DFT results

Within DFT (PBEsol), the (116) surface of Sc5Hf2Ta3Os10 (I4/mmm) is found to have a work function of 4.15 eV.

YFe11Si (Imm2) was studied in r2SCAN meta-GGA, where its formation energy equals -0.08 eV per atom.

Rb2CuCl3 (Pnma) was studied in derived from HSE06, and from the study of self-trapping (r2SCAN, with the carrier's self-interaction removed), with any spin-orbit correction, where its calculated band gap, with any spin-orbit shift, less the depth of the self-trapped hole's level equals 2.38 eV.

Ta3Co6Ga2Al (Immm) was studied in r2SCAN, from the Fermi surface, where its mean plasma frequency equals 3.06 eV.

Within r2SCAN+rVV10, Ga2Sr4O6Te (I4/mmm) is found to have a density of 5.71 g/cm³, an energy above competing phases of -2 meV/atom and a cohesive energy of 5.19 eV/atom.

The (10-2) face of MnCrSi2 (P21) was studied in r2SCAN+rVV10, where its work function equals 4.45 eV.

Within r2SCAN meta-GGA, the (021) face of CeSi (Cmcm) is found to have an adsorption energy of H by r2SCAN of -0.49 eV, an adsorption energy of N by r2SCAN of -1.62 eV and an adsorption energy of H less that of N by r2SCAN of 1.13 eV.

Experiment gives NbSi2 (P6222) a volume of 14.60 Å³/atom (diffraction). C54 NbSi2 (Fddd) was studied in r2SCAN meta-GGA, where its volume equals 14.7 Å³ per atom.

V2LaSr2O7 (Cmcm) was studied in r2SCAN meta-GGA, where its bulk modulus equals 155 GPa.

BaCaO4 (Pca21) was studied in r2SCAN meta-GGA, where its density equals 4.48 g/cm³ and its cohesive energy equals 4.64 eV/atom.

Within r2SCAN meta-GGA, the (001) face of Hf3Ge (P42/n) is found to have a surface energy of 1.97 J/m².

CdZr2N (P63/mmc) was studied in DFT (PBEsol), where its bulk modulus equals 132 GPa.

Within r2SCAN+rVV10, Ir6Sr2NaKSi6 (P4mm) is found to have a volume of 19.0 Å³ per atom.

Within r2SCAN meta-GGA, the (110) face of beta-CdP2 is found to have a surface energy of 0.66 J/m².

Within r2SCAN meta-GGA, the (10-10) surface of Lu6MgPt7 (R-3) is found to have a surface energy of 1.29 J/m².

Within RPBE, the (0001) face of Al12Ti (P63/m) is found to have an adsorption energy of N by RPBE of -0.99 eV.